First-principles data

Mn2PdCo (space group Pmmm) | GGA-PBE (remark: not the ground state; doubtful: it includes the strain energy of another functional's geometry) | formation energy 0.3 eV/atom
TlInClBr (space group P4mm) | DFT-LDA | formation energy -1.0 eV/atom
Zr4C3N (space group Pm-3m) | GGA-PBE (remark: doubtful: it includes the strain energy of another functional's geometry) | formation energy -1.2 eV/atom
SnSiO4 (space group P2) | vdW-DF-cx (remark: doubtful: it includes the strain energy of another functional's geometry) | formation energy -2.0 eV/atom
RbGeI3 (space group Pm-3m) | PBE+SOC | formation energy -0.9 eV/atom
Ba2MnHgS4 (space group P4/mmm) | r2SCAN meta-GGA (remark: doubtful: it includes the strain energy of another functional's geometry) | formation energy -1.5 eV/atom
MgCr2Si2O8 (space group P-3c1) | PBE+U | formation energy -2.7 eV/atom
YSc2N3 (space group P-3m1) | r2SCAN meta-GGA (remark: doubtful: it includes the strain energy of another functional's geometry) | formation energy -2.1 eV/atom
Sr2ZrRuO6 (space group I4/m) | GGA-PBEsol (remark: doubtful) | formation energy -2.6 eV/atom
WTiO4 (space group P-6m2) | PBE+D3(BJ) | formation energy -2.2 eV/atom
In2GaSb3 (space group P3m1) | GGA-PBE | formation energy -0.1 eV/atom
InAl2P2As (space group P3m1) | r2SCAN meta-GGA | formation energy -0.6 eV/atom
CoPdSi2Ge2 (space group R-3m) | GGA-PBE | formation energy -0.2 eV/atom
RuCoPtSi6 (space group P-3m1), ordered, space group P-3m1, 0% unlike pairs | PET-OMat-S (machine-learned potential) | formation energy -0.4 eV/atom
Ba2PbSnO6 (space group P4/mmm) | GGA-PBE | formation energy -1.8 eV/atom
Pb2AlSbO6 (space group P4/mmm) | GGA-PBEsol | formation energy -1.7 eV/atom
ZnCu2P2 (space group I4/mmm) | MACE-MPA-0 (machine-learned potential) | formation energy 0.1 eV/atom
MgFeTe2 (space group P3m1) | PET-OMat-S (machine-learned potential) | formation energy -0.3 eV/atom
LiCaVO4 (space group Cmcm) | PBE+U | formation energy -2.8 eV/atom
HfWO5 (space group I4mm) | DFT-LDA | formation energy -2.9 eV/atom
PbTiTe3 (space group R3m) | SevenNet-l3i5 (machine-learned potential) (remark: doubtful: it includes the strain energy of another functional's geometry) | formation energy -0.5 eV/atom
SrCaTi2O6 (space group P4/mmm) | GGA-PBEsol | formation energy -3.2 eV/atom
CoNi4Si10 (space group I4/m) | r2SCAN meta-GGA | formation energy -0.4 eV/atom
zinc-blende BaS | PET-MAD-S 1.6+D3(BJ) (machine-learned potential) | formation energy -2.2 eV/atom; vs measured: BaS (Fm-3m): formation enthalpy = -460 kJ/mol (298 K, tabulated standard enthalpy)
ZrTeO4 (space group Cmmm) | GGA-PBEsol | formation energy -2.2 eV/atom
CrTaN2 (space group P4/mmm), spins ferromagnetic | TPSS (remark: doubtful: it includes the strain energy of another functional's geometry) | formation energy -0.8 eV/atom
TiSnSe4 (space group Imma) | MACE-MPA-0 (machine-learned potential) | formation energy -0.7 eV/atom
Ag6InSn (space group P4/mmm) | GGA-PBE | formation energy 0.0 eV/atom
LaYCuO4 (space group Aem2) | MACE-MPA-0 (machine-learned potential) | formation energy -2.7 eV/atom
SnSSe (space group P2/m) | optB88-vdW | formation energy -0.5 eV/atom
MgZnGe2O6 (space group R3) | GGA-PBE (remark: doubtful: it includes the strain energy of another functional's geometry) | formation energy -1.8 eV/atom
CsRbTiCl6 (space group F-43m) | SevenNet-l3i5 (machine-learned potential) | formation energy -1.9 eV/atom